Calculated properties

RhCoPd2As2 (space group #115) | PBEsol (remark: without LO-TO splitting) | highest Γ-point phonon frequency: 302 1/cm
davemaoite (CaSiO3) (space group #221) | MACE-MPA-0 (machine-learned potential) | volume: 9.4 Å³/atom; vs measured: CaSiO3 (P-1): volume = 12.18 Å³/atom (diffraction)